{"formula": "C14 Laves phase Fe2Nb", "sg": "P63/mmc", "xc": "BLYP", "ΔHf [eV per atom]": -0.12, "experiment": "formation enthalpy -61.505 kJ/mol (298 K)"}
{"formula": "hausmannite (trimanganese tetroxide)", "xc": "revPBE+D3", "remark": "D3 may have made this false; without LO-TO splitting", "maximum zone-center phonon frequency (no LO-TO splitting) [cm-1]": 595, "experiment": "highest zone-centre phonon 660 cm⁻¹ (tetragonal spinel, single crystal, 300 K, Raman scattering)"}
{"formula": "iridarsenite (iridium diarsenide)", "xc": "r²SCANh", "average volume per atom [Å³ per atom]": 17.4, "experiment": "volume 17.34 Å³/atom (diffraction)"}
{"formula": "K3SbS4", "sg": "Cmc21", "xc": "PET-MAD, harmonic, on a structure that the potential relaxed and DFT didn't", "remark": "without LO-TO splitting", "maximum zone-center phonon frequency (no LO-TO splitting) [cm-1]": 373, "experiment": "highest zone-centre phonon 390 cm⁻¹ (powder, Raman)"}
{"formula": "Fe3Si", "sg": "Fm-3m", "xc": "HSE06+D3", "aggregate shear modulus [GPa]": 90.3, "polycrystalline Young's modulus E [GPa]": 223, "orientation-averaged Poisson's ratio": 0.233, "experiment": "shear modulus 88 GPa (experimental value quoted from Rausch and Kayser), Young's modulus 203.07 GPa"}
{"formula": "triclinic CuWO4", "sg": "P-1", "xc": "r2SCAN", "cohesive energy [eV per atom]": 5.67}
{"formula": "AlTi4N3", "sg": "P63/mmc", "xc": "optB86b-vdW", "remark": "the same as without the splitting, since it is a metal in optB86b-vdW", "NAC-corrected ω_max at Γ [cm-1]": 613}
{"formula": "trigonal trimagnesium diantimonide", "xc": "optB88-vdW", "cell parameter a [Å]": 4.581, "c-axis lattice parameter [Å]": 7.264, "experiment": "a = 4.582, c = 7.243 Å (La2O3 type, alpha form)"}
{"formula": "thallium arsenic selenide", "sg": "R3m", "xc": "r²SCAN-L", "average volume per atom [Å³ per atom]": 30.5, "experiment": "volume 28.50 Å³/atom (diffraction)"}
{"formula": "celestine (strontium sulphate)", "xc": "HSEsol", "remark": "of the electrons alone, at long wavelengths", "refraction index": 1.63, "optical birefringence": 0.0105, "experiment": "refractive index 1.6237 (celestite, at 589 nm, anisotropic crystal), size of the birefringence 0.009 (celestite, single crystal, at 589 nm)"}
{"formula": "spinel Mn ferrite", "xc": "revPBE+D3", "remark": "D3 may have made this false", "bulk modulus B [GPa]": 153, "experiment": "bulk modulus 185 GPa (spinel)"}
{"formula": "perovskite lanthanum scandium oxide", "xc": "optB88-vdW", "ΔHf [eV per atom]": -3.85}